Y2ScInN4 (space group I-4m2)
functional: DFT-PBE
theoretical maximum bandgap in the neighbourhood of the Fermi energy: 0.841 eV
theoretical E_gap (HOMO-LUMO): 0.841 eV

ordered MgSn₀.₅Si₀.₅O₃ (space group R3, no. 146), Ti atom occupying a Sn lattice site (Ti_Sn), 1-in-4 replacement
functional: DFT-HSE06
theoretical maximum bandgap in the neighbourhood of the Fermi energy: 5.370 eV
theoretical E_gap (HOMO-LUMO): 5.370 eV

calcium hafnium oxide (Ca₆HfO₈) (space group Fm3̄m, no. 225)
functional: HSE06@PBE
theoretical maximum bandgap in the neighbourhood of the Fermi energy: 6.121 eV
theoretical E_gap (HOMO-LUMO): 6.121 eV

ordered Sc₀.₂₅Ga₀.₂₅Al₀.₅N (space group Pm, no. 6), Zn atom occupying a Ga lattice site (Zn_Ga), 1-in-4 replacement
functional: DFT (LDA)
theoretical maximum bandgap in the neighbourhood of the Fermi energy: 3.010 eV
theoretical E_gap (HOMO-LUMO): 0.000 eV

ordered Li₂Zr₀.₅Ti₀.₅O₃ (space group C2, no. 5), Mg atom occupying a Li lattice site (Mg_Li) (site 4 of 4), 25% Mg-doped
functional: DFT-r2SCAN
theoretical maximum bandgap in the neighbourhood of the Fermi energy: 3.893 eV
theoretical E_gap (HOMO-LUMO): 0.000 eV

InGaAl2O6 (space group R3), Si substituting for Ga, 1 in 4
functional: DFT-PBEsol
theoretical maximum bandgap in the neighbourhood of the Fermi energy: 2.931 eV
theoretical E_gap (HOMO-LUMO): 0.000 eV

AsBrCaMg (space group Pmm2, no. 25), P atom occupying an As lattice site (P_As), 1-in-8 replacement
functional: HSE06@PBE
theoretical maximum bandgap in the neighbourhood of the Fermi energy: 1.707 eV
theoretical E_gap (HOMO-LUMO): 1.707 eV

4H-SZn, neutral S vacancy defect (Vac_S) (site 2 of 2), 32-atom supercell at +2.4% (0001) epitaxial strain
functional: HSEsol
theoretical maximum bandgap in the neighbourhood of the Fermi energy: 2.281 eV
theoretical E_gap (HOMO-LUMO): 2.281 eV
experimental value: undoped SZn (4H, P63mc): band gap 3.85 eV

antiperovskite BrNa₃O, S atom occupying a Br lattice site (S_Br), 1-in-8 replacement
functional: DFT-HSE06
theoretical maximum bandgap in the neighbourhood of the Fermi energy: 2.844 eV
theoretical E_gap (HOMO-LUMO): 0.325 eV
total spin magnetic moment of the cell: 1 μB
maximum local spin moment: 0.210 μB

HfO₄Si (space group Cmmm, no. 65)
functional: RPBE
theoretical maximum bandgap in the neighbourhood of the Fermi energy: 2.003 eV
theoretical E_gap (HOMO-LUMO): 2.003 eV
experimental value: HfO4Si (amorphous): band gap 6.0 eV

ordered Hf₁.₅Ti₁.₅N₂O₃ (space group Cm, no. 8), neutral Ti-on-Hf antisite defect (Ti_Hf) (site 2 of 3), cell size N_atoms = 48
functional: DFT-PBE
theoretical maximum bandgap in the neighbourhood of the Fermi energy: 1.947 eV
theoretical E_gap (HOMO-LUMO): 1.947 eV

α-N₄Si₃, Sb atom occupying a Si lattice site (Sb_Si) (site 2 of 2), 1-in-12 replacement
functional: HSE06@PBE
theoretical maximum bandgap in the neighbourhood of the Fermi energy: 2.018 eV
theoretical E_gap (HOMO-LUMO): 1.121 eV
total spin magnetic moment of the cell: 1 μB
maximum local spin moment: 0.201 μB
experimental value: undoped N4Si3 (P31c): optical gap 5.6 eV (powder, diffuse reflectance edge)